First-principles data

Crystal  Space group  System  Functional  Remark  ω_max(Γ) [1/cm]  lab value
cesium lead fluoride CsPb2F5  #139  -  DFT (PBEsol)  without LO-TO splitting  314  -
lead chloride PbCl4  #121  pressurized to 1.5 GPa  PET-OMat-S+D3(BJ) (machine-learned potential)  without LO-TO splitting  327  -
Rh-Ag-Li compound Rh4AgLi  #47  applied [010]–[001] shear of +2.4%  HSE06 hybrid DFT  without LO-TO splitting  543  -
4H-Ge  P63/mmc  -  DFT (PBEsol)  without LO-TO splitting  283  Ge (diamond cubic, Fd-3m): highest zone-centre phonon = 300.5 cm⁻¹ (300 K, micro-Raman spectroscopy)
hafnium titanium gallium nitride HfTi3Ga2N2  #156  -  SevenNet-0 (machine-learned potential)  without LO-TO splitting  546  -
C4 Si3 Ti1  #156  -  PET-OMAD-S (machine-learned potential)  without LO-TO splitting  855  -
Ta-Pd compound Ta2Pd  #139  -  EAM (force field)  doubtful: it relaxed to a cell whose proportions differ from the given one's by over 8%; without LO-TO splitting  140  -
Au1 La1 Pb1 Se1 Te2  #63  -  DFT (PBEsol)  without LO-TO splitting  155  -
Fe-Rh-In compound FeRh2In  #123  under uniaxial strain of -1.5% in the [100] direction  HSE06 hybrid DFT  without LO-TO splitting  262  -
Ti-Pd-Rh-Ga compound TiPdRhGa  #119  -  DFT (PBEsol)  without LO-TO splitting  257  -
calcium chromium manganese phosphide CaCrMnP2  #119  -3% equibiaxial strain in (100)  PET-OMat-S (machine-learned potential)  without LO-TO splitting  417  -
cesium lithium nickel fluoride CsLiNiF6  #149  keeping the CsLiPdF6 lattice  SOGGA  without LO-TO splitting  628  -
SrIn4  I4/mmm  -  DFT (PBEsol)  without LO-TO splitting  179  -
Pb2TeCl2  P-3m1  -  DFT-LDA  without LO-TO splitting  182  -
zinc tin antimonide ZnSnSb2  #122  under biaxial strain of +3.6% in the (001) plane, other dimensions fixed  DFT (PBEsol)  without LO-TO splitting  177  -
HgPbS2  P-4m2  -  HSE06 hybrid DFT  without LO-TO splitting  256  -
cesium sodium cadmium fluoride Cs2NaCdF6  #225  -  PET-MAD-S 1.6 (machine-learned potential)  without LO-TO splitting  410  -
As3 Ga4 In1 P2  #160  -  r2SCAN meta-GGA  without LO-TO splitting  374  -
Al4 As1 S3  #139  [001] axis strained by +3.6%, remaining dimensions unchanged  CHGNet 0.3.0 (machine-learned potential)  without LO-TO splitting  236  -
Y-Rh-Zn compound YRhZn  #63  -  PET-OMAD-S (machine-learned potential)  without LO-TO splitting  214  -
Cu-Ni compound Cu3Ni  #166  -  EAM (force field)  without LO-TO splitting  257  -
lanthanum indium sulfide LaInS2  #51  -  DFT (PBEsol)  without LO-TO splitting  222  -
YAgSn2S4  P2/m  -2% uniaxial strain along [001]  DFT (PBEsol)  without LO-TO splitting  281  -
Ge3C  R-3m  -  PET-OMat-S (machine-learned potential)  without LO-TO splitting  835  -
cesium tantalum fluoride CsTaF6  #225  -  DFT (PBEsol)  without LO-TO splitting  682  -
Li6OSI2  Fm-3m  -  DFT (PBEsol)  without LO-TO splitting  541  -
scandium gallium aluminum nitride Sc2GaAl2N5  #160  -  HSE06 hybrid DFT  without LO-TO splitting  773  -
La-Pd-Sn compound LaPdSn  #187  -  DFT (PBEsol)  without LO-TO splitting  176  -
calcium aluminum nitride Ca3AlN3  #123  -  HSEsol  without LO-TO splitting  1016  -
ScAgSeTe  R-3m  at 1 GPa  r2SCAN meta-GGA  without LO-TO splitting  225  -
ordered Mg0.5Cd0.5Se  #123  -  HSE06 hybrid DFT  without LO-TO splitting  172  -
ZrVNbN3  P3m1  -  HSE06 hybrid DFT  without LO-TO splitting  563  -